Computed values

At the DFT (r2SCAN) level, a two-dimensional crystal of Bi$_2$Se$_3$ shows a CBM depth below vacuum of 5.03 eV. At the r2SCAN+rVV10 level, Sc$_3$BPb [No. 221] shows a longitudinal acoustic velocity (polycrystalline average) of 5.631 km s⁻¹, a polycrystalline transverse sound velocity of 3.561 km s⁻¹ and a Debye temperature from elastic constants of 427.1 K. At the SCAN level, fcc Sb (remark: doubtful) shows a mean carrier speed at the Fermi energy of 14.43 10⁵ m/s. At the DFT (r2SCAN) level, Ti$_6$GaBSb [No. 174] (+1% uniaxial strain along [0001]) shows a D(E) averaged from about 0.2 eV below to about 0.2 eV above E$_F$ of 0.623 states/eV per atom. At the PET-MAD-S 1.6 (machine-learned potential) level, ScNbH2 [Pmmm] (+1.2% biaxial strain in the (100) plane) shows a lowest optical-branch frequency at the BZ center (negative for an imaginary mode) of 195.8 cm^-1. At the hybrid DFT (HSE06) level, AlB$_6$Sb$_7$ [No. 42] shows a calculated bandgap of 0.00 eV. According to DFT (PBE), Cd$_3$ZnS$_4$ [No. 215] has a calculated minimum direct band gap of 1.179 eV. At the DFT (PBEsol) level, wurtzite InAs [P63mc] shows a bulk modulus of 55 GPa. As measured, InAs (F-43m) has a bulk modulus of 58.4 GPa. At the DFT-LDA level, Pb$_2$TiSnO$_6$ [No. 87] (-0.5% biaxial strain in the (110) plane) shows a strain energy per atom of 0.804 meV per atom and an average in-plane stress (σ$_{xx}$ + σ$_{yy}$)/2 (tensile > 0) of -1.775 GPa. At the DFT (PBE) level, Pt [Fm-3m] shows a single-crystal elastic constant C44 of 70.43 GPa, a VRH Poisson's ratio of 0.390, a longitudinal acoustic velocity (polycrystalline average) of 4.002 km s⁻¹, a polycrystalline transverse sound velocity of 1.701 km s⁻¹ and a Debye temperature from elastic constants of 228.8 K. Experimentally, it has a C44 of 73.4 GPa (single crystal, 300 K, inelastic X-ray scattering), a Poisson's ratio of 0.38 (293 K), a longitudinal speed of sound of 4.08 km/s (fcc, 293 K), a transverse speed of sound of 1.67 km/s (polycrystal, 293 K) and a Debye temperature of 240 K (calorimetric, low-temperature limit). At the PET-OMat-S (machine-learned potential) level, CoCuAl2 [P4/mmm] shows a single-crystal elastic constant C44 of 111.2 GPa, a VRH Poisson's ratio of 0.295, a longitudinal acoustic velocity (polycrystalline average) of 6.233 km s⁻¹, a polycrystalline transverse sound velocity of 3.358 km s⁻¹ and a Debye temperature from elastic constants of 481.6 K. At the DFT-LDA level, SnGe$_2$SiO$_8$ [No. 12] (-1.5% biaxial strain in the (001) plane) shows an electron effective mass m* of 0.30 mₑ. According to DFT (r2SCAN), NbAs [No. 109] has a lowest optical-branch frequency at the BZ center (negative for an imaginary mode) of 148.6 cm^-1. At the DFT (r2SCAN) level, CdSnSiGeO$_7$ [No. 1] (+2.4% uniaxial strain along [010], other dimensions held) (remark: doubtful) shows a hole effective mass (harmonic mean over directions) of 2.677 mₑ. According to r2SCAN+rVV10, BN [No. 187] (-1.6% biaxial strain in the (0001) plane) (remark: without LO-TO splitting) has an ω$_{max}$(Γ) of 1458 cm^-1. Experimentally, unstrained BN (hexagonal, AA' stacking, P63/mmc) has a highest zone-centre phonon of 1367 cm⁻¹ (infrared spectroscopy). At the DFT-LDA level, TaCrAlC [P-3m1] (at 15 GPa) shows a D(E) averaged from about 0.2 eV below to about 0.2 eV above E$_F$ of 0.396 states/eV per atom.